Calculated properties

tetragonal Pt2CuZn (P4/mmm), neutral Zn-on-Pt antisite defect (ZnPt), 32-atom supercell by rSCAN -> density of states N(E) averaged over approximately EF ± 0.4 eV 0.395 states/eV per atom
hexagonal InVSe2 (P-6m2), In-site Cd (Cd_In), 1 in every 9 substituted by r2SCAN+SOC -> density of states N(E) averaged over approximately EF ± 0.4 eV 0.547 states/eV per atom
Nb2GaC MAX phase (P63/mmc), Ga-site Sn (SnGa), 1 in every 8 substituted by HSE12 -> density of states N(E) averaged over approximately EF ± 0.4 eV 0.289 states/eV per atom
monoclinic Pt3In (C2/m), neutral interstitial N (N_i), 32-atom supercell by AM05 -> density of states N(E) averaged over approximately EF ± 0.4 eV 0.585 states/eV per atom
CrRu2Zn (P4/mmm), neutral O interstitial, 32-atom cell by WC -> density of states N(E) averaged over approximately EF ± 0.4 eV 0.829 states/eV per atom
hexagonal Hf5Si4 (P63/mcm), Si-site As (AsSi) (8-fold site), doped with 4.17% arsenic by HSE06 -> density of states N(E) averaged over approximately EF ± 0.4 eV 0.330 states/eV per atom
hexagonal PuH3 (P63/mmc), Pu-site Hf (HfPu), 1 in every 6 substituted by MS1 (remark: not the ground state) -> density of states N(E) averaged over approximately EF ± 0.4 eV 1.015 states/eV per atom, DOS spin polarization near EF 95.34 %, M_tot per cell 25.57 μB, maximum atom-resolved spin moment 5.061 μB
HfPtGa (P-62c), Ta substituting for Hf, 1 in 12 by PBEsol -> density of states N(E) averaged over approximately EF ± 0.4 eV 0.353 states/eV per atom
Ti4GeSi (P4/mcc), neutral Ge vacancy, 24-atom cell by r2SCAN -> density of states N(E) averaged over approximately EF ± 0.4 eV 0.692 states/eV per atom
monoclinic Ge5Si2C9 (Pm), Si-site Li (LiSi) (next to 1 C), doped with 25% lithium by BEEF-vdW -> density of states N(E) averaged over approximately EF ± 0.4 eV 0.155 states/eV per atom
TaTi3C4 (Pm-3m), Ge substituting for C (next to 2 Ta and 4 Ti), 1 in 16 by N12 -> density of states N(E) averaged over approximately EF ± 0.4 eV 0.286 states/eV per atom
rhombohedral HfW2C2 (R-3m), neutral W self-interstitial (W_i), 35-atom supercell by HSE06 -> density of states N(E) averaged over approximately EF ± 0.4 eV 0.342 states/eV per atom
tetragonal CaIn2Zn4 (I4/mmm) by MS0 (remark: doubtful) -> density of states N(E) averaged over approximately EF ± 0.4 eV 0.348 states/eV per atom
cubic ZrNbMn2 (Fm-3m) by PBEsol -> density of states N(E) averaged over approximately EF ± 0.4 eV 0.863 states/eV per atom, DOS spin polarization near EF -17.12 %, maximum atom-resolved spin moment 0.304 μB
trigonal Pd2NiTe6 (P-31m) by TM -> density of states N(E) averaged over approximately EF ± 0.4 eV 0.495 states/eV per atom
Ti4CuBi2 (C2/c) by PBEsol -> density of states N(E) averaged over approximately EF ± 0.4 eV 1.238 states/eV per atom
CsKIn2Pb2 (P4mm) by PBEsol (remark: doubtful) -> density of states N(E) averaged over approximately EF ± 0.4 eV 0.204 states/eV per atom
tetragonal RhPd2In4 (I4/mmm), neutral Pd-on-In antisite defect (PdIn), 28-atom supercell by PBEsol -> density of states N(E) averaged over approximately EF ± 0.4 eV 0.450 states/eV per atom
tetragonal Fe2Co3 (I4/mmm), neutral Fe monovacancy (VFe), 25-atom supercell by HSE06 -> density of states N(E) averaged over approximately EF ± 0.4 eV 0.238 states/eV per atom, DOS spin polarization near EF -8.94 %, M_tot per cell 55.26 μB, maximum atom-resolved spin moment 3.220 μB
hexagonal Mg2RhAl3 (P63/mmc), neutral Al-on-Rh antisite defect (AlRh), 36-atom supercell by r2SCAN -> density of states N(E) averaged over approximately EF ± 0.4 eV 0.315 states/eV per atom
trigonal Ti3TaC2As2 (P3m1), C-site B (BC) (next to 6 Ti), 1 in every 8 substituted by r2SCAN -> density of states N(E) averaged over approximately EF ± 0.4 eV 0.442 states/eV per atom
Cr3C2 (Cmcm), Si substituting for C (6-fold site), 1 in 12 by r2SCAN -> density of states N(E) averaged over approximately EF ± 0.4 eV 0.787 states/eV per atom
monoclinic Ca3LaTi4O12 (Pm), Ti-site Sc (ScTi) (site 2 of 2), 1 in every 8 substituted by r2SCAN+D3(BJ)-ATM -> density of states N(E) averaged over approximately EF ± 0.4 eV 0.148 states/eV per atom
Mg4Rh7As6 (Im-3m), Mn substituting for Mg, 1 in 8 by HISS -> density of states N(E) averaged over approximately EF ± 0.4 eV 0.239 states/eV per atom, DOS spin polarization near EF 0.18 %, M_tot per cell 4.681 μB, maximum atom-resolved spin moment 4.615 μB
ε-Ni3N, N-site S (SN), doped with 16.7% sulfur by r2SCAN+rVV10 -> density of states N(E) averaged over approximately EF ± 0.4 eV 0.599 states/eV per atom
orthorhombic Cu2GeS3 (Imm2), Cu-site Na (NaCu), doped with 25% sodium by r2SCAN -> density of states N(E) averaged over approximately EF ± 0.4 eV 0.108 states/eV per atom
HfTa5C6 (P-3m1), neutral C vacancy (site 2 of 3), 48-atom cell by PBEsol -> density of states N(E) averaged over approximately EF ± 0.4 eV 0.303 states/eV per atom
NpAs (Fm-3m) by LDA -> density of states N(E) averaged over approximately EF ± 0.4 eV 3.332 states/eV per atom, DOS spin polarization near EF 89.29 %, maximum atom-resolved spin moment 3.349 μB; vs measured: ordered moment = 2.5 μB (for Np)
monoclinic SrMg8Zn4 (C2/m), neutral Mg-on-Zn antisite defect (MgZn), 26-atom supercell by optB88-vdW (remark: doubtful) -> density of states N(E) averaged over approximately EF ± 0.4 eV 0.391 states/eV per atom
tetragonal Mn2Fe5Ni7 (P4/mmm), Ni-site Ag (AgNi) (site 2 of 4), doped with 14.3% silver by TM -> density of states N(E) averaged over approximately EF ± 0.4 eV 0.889 states/eV per atom, DOS spin polarization near EF -14.66 %, maximum atom-resolved spin moment 2.957 μB
orthorhombic La4Ni3Sb8 (Fmm2), Sb-site Pb (PbSb) (site 3 of 3), 1 in every 16 substituted by r2SCAN+SOC -> density of states N(E) averaged over approximately EF ± 0.4 eV 0.543 states/eV per atom
tetragonal Cu6NbWTe8 (P-4m2), neutral Cu-on-Te antisite defect (CuTe) (next to 3 Cu and 1 W), 32-atom supercell by HSE12s -> density of states N(E) averaged over approximately EF ± 0.4 eV 0.188 states/eV per atom